Calculated properties

Task: estimate the PET-OMat-S (machine-learned potential) result for InTe (space group Fm-3m).
Answer: V/N 31.1 Å³/atom
Experimentally, it has a volume of 29.22 Å³/atom (diffraction).

Task: estimate the Tersoff (force field) result for Si3C5 (space group P-43m) (-0.75% biaxial strain in the (001) plane).
Answer: lowest zone-center optical phonon frequency (negative if imaginary) 725.6 cm^-1

Task: estimate the PBE result for TiVO4 (space group P21/m) (remark: doubtful: the gap is so narrow that the bands may be inverted).
Answer: reciprocal of the direction-averaged inverse hole effective mass 5.715 m0

Q: What does PET-OMat-S (machine-learned potential) give for L12 NbRh3?
A: The polycrystalline shear modulus in the Voigt-Reuss-Hill approximation is 136.0 GPa, the modulus of elasticity (Hill average) is 343.1 GPa, the elastic stiffness c11 is 367.1 GPa, the elastic stiffness c12 is 176.3 GPa and the elastic stiffness c44 is 172.5 GPa.

Q: What does r2SCAN give for AlB2-type HfB2 (space group P6/mmm) (+3% uniaxial strain along [0001]) (remark: without LO-TO splitting)?
A: The maximum zone-center phonon frequency (no LO-TO splitting) is 835 cm^-1.

Q: What does PBE give for BaSrScTaO6 (space group P42/mmc) (remark: doubtful)?
A: The reciprocal of the direction-averaged inverse hole effective mass is 1.281 m0.

Task: estimate the LDA result for Ni (space group I4/mmm).
Answer: mean Fermi velocity ⟨vF⟩ 3.199 10⁵ m/s and largest single-site spin moment (m_max) 0.604 Bohr magnetons
Experiment gives Ni (fcc, Fm-3m) an ordered moment of 0.6 μB (for Ni, 0 K, neutron diffraction).

Task: estimate the PBEsol result for Al4NPAs2 (space group Cm) (-1.5% biaxial strain in the (001) plane).
Answer: V/N 18.2 Å³/atom

Q: What does PET-OMat-S (machine-learned potential) give for PtNiCu6 (space group P4/mmm) (+1.5% biaxial strain in the (001) plane)?
A: The strain energy per atom is 1.915 meV atom⁻¹ and the mean in-plane stress σ∥ (positive = tensile) is 1.603 GPa.

Q: What does PBEsol give for Li2CuSb (space group F-43m) (+1% biaxial strain in the (001) plane)?
A: The mass density is 5.362 g cm⁻³, the avg. NN distance rNN is 2.716 Å, the min. Li–1NN distance is 2.716 Å, the largest Li–ligand distance in the first coordination shell is 2.716 Å and the εzz (z normal to the (001) plane) is -1.112 %.

Q: What does PET-OMat-S (machine-learned potential) give for ordered Ge0.2Si0.8 (space group R3m)?
A: The lowest zone-center optical phonon frequency (negative if imaginary) is 64.38 cm^-1.

Task: estimate the HSEsol result for Na3Cu5O4 (space group Cm) (-2.4% biaxial strain in the (001) plane).
Answer: calculated direct gap Eg,dir 2.176 eV